Calculated properties

crystal	symmetry	case	method	volume per atom [Å³/atom]	expt.
NbSiC2	P3m1	-	DFT (r2SCAN)	12.3	-
CoCuAl	Fmmm	-	DFT-PBEsol	12.4	-
WMoGeSi3	Amm2	ε_biax = +0.5% in the (100) plane	PET-OMat-S (machine-learned potential)	14.1	-
ordered Hf0.5Zr0.5O2	Pc	-	DFT (LDA)	11.2	-
RuSn2	I4/mcm	at 20 GPa	DFT (r2SCAN)	17.5	RuSn2 (I4/mcm) at ambient pressure: volume 19.37 Å³/atom (diffraction)
BiInO2Se	I4mm	-	DFT (LDA)	16.9	-
ordered Sc0.5Al0.5N	P4/mmm	-	revPBE	10.2	-
MoMnB8	P2/m	-	DFT-PBE	7.9	-